DFT results

crystal  space group  case  theory  remark  result  observed
CaF2-type uranium dinitride  -  -  DFT (r2SCAN)  -  heat of formation -1.56 eV atom⁻¹  -
AlFeH$_{2}$O$_{4}$  Cc  -  r²SCAN+U  -  total magnetic moment per atom 0.00 μB per atom  -
Si$_{2}$O$_{3}$(OH)$_{2}$·2H$_{2}$O  Cc  -  DD-r²SCANH  -  DD-r2SCANH minimum direct gap minus fundamental gap 0.00 eV  -
NaNbO$_{8}$V$_{2}$  Pmn2$_{1}$  -  r²SCAN+rVV10  -  heat of formation -2.62 eV atom⁻¹  -
AgK$_{2}$Sb  Cmcm  -  DFT (r2SCAN)  -  density 3.74 g cm⁻³; formation energy with respect to competing phases -28 meV per atom; cohesive energy of the solid 2.29 eV atom⁻¹  -
RbPbCl$_{3}$ (rubidium lead trichloride)  P4/mbm  temperature: 800  PET-MAD, by heating in classical dynamics  -  T$_{s}$ (first symmetry-changing transition of the MD-averaged structure, universal ML potential) 75 K  -
NbF$_{3}$ (niobium(III) fluoride)  Ibam  -  DFT (r2SCAN)  -  total magnetic moment per atom 0.00 μB per atom  -
B$_{2}$CNNa  Pmma  -  DFT (r2SCAN)  -  density 2.24 g cm⁻³; cohesive energy of the solid 5.81 eV atom⁻¹  -
Cs$_{3}$CuO$_{4}$  I-42m  -  DFT (r2SCAN)  -  cell volume per atom 23.8 Å3/atom  -
BIrTa  Pmma  -  DFT (PBE)  -  shear modulus μ 142 GPa; Young's modulus 368 GPa  -
Co$_{2}$Cs$_{3}$I$_{9}$  P6$_{3}$/mmc  non-spin-polarized  r²SCAN+rVV10  -  density 5.15 g cm⁻³; cohesive energy of the solid 2.68 eV atom⁻¹  -
CoH$_{6}$Sc  F-43m  -  DFT (r2SCAN)  -  density 3.03 g cm⁻³; formation energy with respect to competing phases -18 meV per atom; cohesive energy of the solid 3.19 eV atom⁻¹  -
Be$_{2}$Mn$_{2}$S$_{5}$Zn  P3m1  -  r²SCAN+rVV10  -  maximum local magnetic moment 4.00 Bohr magnetons; saturation magnetisation μ_0M_s 0.00 T; FM stabilisation energy against the most favourable competing order -243 meV per magnetic atom  -
CsAlF$_{4}$ (caesium tetrafluoroaluminate)  C2/c  -  DFT (r2SCAN)  -  heat of formation -3.61 eV atom⁻¹  -
Ba$_{2}$P$_{2}$S$_{6}$ (barium hexathiodiphosphate(IV))  P2$_{1}$/c  -  DFT (r2SCAN)  -  total magnetic moment per atom 0.00 μB per atom  -
Mn2OICl  I4mm  -  DFT (r2SCAN)  -  cell volume per atom 22.8 Å3/atom  -
CuNdOTe  P4/nmm  -  hybrid DFT (HSE06)  4f levels left out  computed lowest direct bandgap 2.61 eV  -
Al$_{2}$SiSrZn  I4mm  -  DFT (r2SCAN)  -  total magnetic moment per atom 0.00 μB per atom  -
Na$_{4}$SiO$_{4}$ (tetrasodium orthosilicate)  P-43n  -  hybrid DFT (HSE06)  -  cell volume per atom 12.2 Å3/atom  Na4SiO4 (P-1): volume = 12.71 Å³/atom (diffraction)
CsSrBr$_{3}$ (cesium strontium bromide)  Cmcm  -  DFT (PBE)  -  heat of formation -2.04 eV atom⁻¹  -
B$_{2}$BaF$_{2}$O$_{3}$  P31m  -  an optimally tuned hybrid (PBE-based, with a spin-orbit correction)  -  computed band gap indirectness (E$_{dir}$ − E$_{g}$) from the optimally tuned hybrid 0.13 eV  -
V$_{2}$O$_{5}$ (vanadia)  Pmmn  -  DFT (PBE)  -  heat of formation -2.29 eV atom⁻¹  formation enthalpy = -1550 kJ/mol (298 K, Kubaschewski thermochemical tables)
CdSb$_{2}$Sr  Imm2  -  r²SCAN+rVV10  -  density 6.24 g cm⁻³; formation energy with respect to competing phases 4 meV per atom; cohesive energy of the solid 2.92 eV atom⁻¹  -
PbO (lead monoxide)  R3m  -  r²SCAN+rVV10  -  heat of formation -1.07 eV atom⁻¹  PbO (phase not stated): formation enthalpy = -217.32 kJ/mol (298.15 K)
MnNiSe$_{2}$  R-3m  -  DFT (r2SCAN)  -  total magnetic moment per atom 0.75 μB per atom  -
Ag2FeSnSe4  Pmn21  -  r²SCAN+rVV10  -  total magnetic moment per atom 0.00 μB per atom  -
Ga$_{2}$Ir$_{2}$K  I4/mmm  -  DFT (r2SCAN)  -  bulk modulus K 75 GPa  -
EuInN  P4/nmm  -  DFT (r2SCAN)  -  bulk modulus K 80 GPa  -
Co$_{2}$O$_{6}$Rh  P-31m  -  DFT (r2SCAN)  -  computed energy gap 0.00 eV  -
S$_{2}$TlY  R-3m  -  HSEsol  -  computed lowest direct bandgap 3.12 eV; density 5.87 g cm⁻³; formation energy with respect to competing phases -26 meV per atom  -
Ba4Sr2Bi2O11  I4/m  -  DFT (r2SCAN)  -  computed energy gap 1.84 eV  -
WTe$_{2}$ (tungsten telluride)  R-3m  -  r²SCAN+rVV10  -  computed energy gap 1.06 eV  WTe2 (1T' monolayer, Pmn21): band gap = 0.06 eV (monolayer, film, ARPES)